{"compound": "SrAg2SiTe4", "space_group": "I222", "method": "optB88-vdW", "remark": "without LO-TO splitting", "top zone-centre optical mode [cm-1]": 332}
{"compound": "tetragonal Al2Se2Te", "space_group": "I4_1md, no. 109", "system": "pressure: 4 GPa", "method": "r²SCAN", "remark": "without LO-TO splitting", "top zone-centre optical mode [cm-1]": 456}
{"compound": "hexagonal HfZr2MoN4", "space_group": "P-6m2, no. 187", "method": "PBEsol", "remark": "without LO-TO splitting", "top zone-centre optical mode [cm-1]": 643}
{"compound": "TiS", "space_group": "I41md", "method": "CHGNet 0.3.0 (machine-learned potential)", "remark": "without LO-TO splitting", "top zone-centre optical mode [cm-1]": 283}
{"compound": "tetragonal Ta5V", "space_group": "P4/mmm, no. 123", "method": "SevenNet-l3i5 (machine-learned potential)", "remark": "without LO-TO splitting", "top zone-centre optical mode [cm-1]": 205}
{"compound": "trigonal Na3H2F", "space_group": "P-3m1, no. 164", "method": "PBEsol", "remark": "without LO-TO splitting", "top zone-centre optical mode [cm-1]": 907}
{"compound": "monoclinic Mn2W", "space_group": "C2/m, no. 12", "method": "PET-OMat-S (machine-learned potential)", "remark": "without LO-TO splitting", "top zone-centre optical mode [cm-1]": 269}
{"compound": "tetragonal Mg2SnGeAs4", "space_group": "I-4, no. 82", "method": "PET-MAD-S 1.6 (machine-learned potential)", "remark": "without LO-TO splitting", "top zone-centre optical mode [cm-1]": 297}
{"compound": "hexagonal Ti4GaPb", "space_group": "P-6m2, no. 187", "method": "HSE03", "remark": "without LO-TO splitting", "top zone-centre optical mode [cm-1]": 305}
{"compound": "monoclinic InGaSTe", "space_group": "Pm, no. 6", "system": "+1% (001) biaxial strain", "method": "PBEsol", "remark": "without LO-TO splitting", "top zone-centre optical mode [cm-1]": 317}
{"compound": "triclinic CuAlCOCl4", "space_group": "P-1, no. 2", "system": "+1% [100] uniaxial strain", "method": "r2SCAN+D3(BJ)", "remark": "without LO-TO splitting", "top zone-centre optical mode [cm-1]": 2165}
{"compound": "monoclinic Sc2GaN3", "space_group": "C2/m, no. 12", "method": "PET-OMAD-S (machine-learned potential)", "remark": "without LO-TO splitting", "top zone-centre optical mode [cm-1]": 692}
{"compound": "MgAl2GeN4", "space_group": "I-42m", "method": "vdW-DF-cx", "remark": "without LO-TO splitting", "top zone-centre optical mode [cm-1]": 692}
{"compound": "TaTi2W3", "space_group": "P4/mmm", "method": "r²SCAN", "remark": "without LO-TO splitting", "top zone-centre optical mode [cm-1]": 260}
{"compound": "trigonal Mn6N", "space_group": "P-31m, no. 162", "system": "-0.8% (0001) biaxial strain", "method": "r²SCAN", "remark": "without LO-TO splitting", "top zone-centre optical mode [cm-1]": 674}
{"compound": "orthorhombic InSbS3", "space_group": "Cmc2_1, no. 36", "method": "r2SCAN+D3(BJ)", "remark": "without LO-TO splitting", "top zone-centre optical mode [cm-1]": 319}
{"compound": "rhombohedral CsOsF6 (cesium hexafluoroosmate(V))", "space_group": "R-3, no. 148", "system": "-1.5% [1-100] uniaxial strain", "method": "PBEsol", "remark": "without LO-TO splitting", "top zone-centre optical mode [cm-1]": 663}
{"compound": "α-diplatinum silicide", "system": "-2.4% (100) biaxial strain", "method": "PBEsol", "remark": "without LO-TO splitting", "top zone-centre optical mode [cm-1]": 369}
{"compound": "trigonal In5AlAs6", "space_group": "P3m1, no. 156", "system": "-2.25% [1-100] uniaxial strain", "method": "PBEsol", "remark": "without LO-TO splitting", "top zone-centre optical mode [cm-1]": 346}
{"compound": "rhombohedral Ga3AlP3As", "space_group": "R3m, no. 160", "method": "PET-OMat-S (machine-learned potential)", "remark": "without LO-TO splitting", "top zone-centre optical mode [cm-1]": 430}
{"compound": "tetragonal LaHfCu2", "space_group": "P4/mmm, no. 123", "system": "in the LaHfRh2 lattice", "method": "HISS", "remark": "without LO-TO splitting", "top zone-centre optical mode [cm-1]": 166}
{"compound": "CoSb2-type iridium pernitride", "system": "+0.75% [100] uniaxial strain", "method": "r²SCAN", "remark": "without LO-TO splitting", "top zone-centre optical mode [cm-1]": 871}
{"compound": "rhombohedral Cd4HgSe2Te3", "space_group": "R3m, no. 160", "method": "PBEsol", "remark": "without LO-TO splitting", "top zone-centre optical mode [cm-1]": 182}
{"compound": "cubic GeAs2 (germanium diarsenide)", "space_group": "Pa-3, no. 205", "method": "LDA", "remark": "without LO-TO splitting", "top zone-centre optical mode [cm-1]": 251}
{"compound": "zinc-blende beryllium selenide", "space_group": "F-43m, no. 216", "system": "+0.5% (001) biaxial strain", "method": "r²SCAN", "remark": "without LO-TO splitting", "top zone-centre optical mode [cm-1]": 492, "experiment": "BeSe (F-43m): highest zone-centre phonon = 501 cm⁻¹ (film, Raman scattering)"}
{"compound": "orthorhombic LiFeSeS", "space_group": "I2_12_12_1, no. 24", "method": "r²SCAN", "remark": "not the ground state; doubtful; without LO-TO splitting", "top zone-centre optical mode [cm-1]": 471}
{"compound": "Ba3SiS4O", "space_group": "R3m", "system": "on the lattice of Ba3GeS4O", "method": "r²SCAN", "remark": "without LO-TO splitting", "top zone-centre optical mode [cm-1]": 882}
{"compound": "tetragonal FeIr2Cd3", "space_group": "P4/mmm, no. 123", "method": "r²SCAN", "remark": "not the ground state; without LO-TO splitting", "top zone-centre optical mode [cm-1]": 209}
{"compound": "B20 ruthenium monosilicide", "system": "-1% [110] uniaxial strain", "method": "HSE06", "remark": "without LO-TO splitting", "top zone-centre optical mode [cm-1]": 465}
{"compound": "cubic Nb3CrRu4", "space_group": "Im-3m, no. 229", "method": "PBEsol", "remark": "without LO-TO splitting", "top zone-centre optical mode [cm-1]": 242}
{"compound": "tetragonal Mg2ScAl", "space_group": "P4/mmm, no. 123", "method": "PBEsol", "remark": "without LO-TO splitting", "top zone-centre optical mode [cm-1]": 290}
{"compound": "orthorhombic Hg3ZnS2Te2", "space_group": "Pmm2, no. 25", "system": "-2.4% (001) biaxial strain", "method": "PBEsol", "remark": "without LO-TO splitting", "top zone-centre optical mode [cm-1]": 264}